crystal, space group, system, method, result, observed
Pb2SSe, R-3m, "(11-20) surface, 8.5 Å film", LDA (VWN), theoretical smallest direct gap 1.165 eV, "bulk PbS0.5Se0.5 (alloy, Fm-3m): band gap = 0.33 eV (300 K)"
CuPt-ordered InAlP2, R3m, "(11-20) surface, 8.1 Å film", DFT (PBE), electron affinity 4.02 eV, -